formula & symmetry & case & theory & result & observed \\
\hline
Zr2SSe2Te & Cm & - & PBE+D3(BJ) & D$_{calc}$ 5.547 g/cm^3; mean nearest-neighbor separation 2.647 Å; length of lattice vector a 13.98 Å; cell length b 3.720 Å; c 6.477 Å; lattice parameter β (conventional cell) 117.3 ° & - \\
cristobalite-like BPO$_{4}$ & - & +0.5% uniaxial strain parallel to [100] & r2SCAN & cell volume per atom 10.6 Å³/atom & unstrained BPO4 (I-4): volume = 10.38 Å³/atom (diffraction) \\
V₂TiMoO₈ & #65 & - & SevenNet-0 (machine-learned potential) & minimum optical phonon frequency ω$_{min}$ at the Γ point (imaginary modes negative) -50.62 cm-1 & - \\
Ge3Si3N8 & C2 & -1.2% biaxial strain in the (010) plane & PBE & cell volume per atom 10.5 Å³/atom & - \\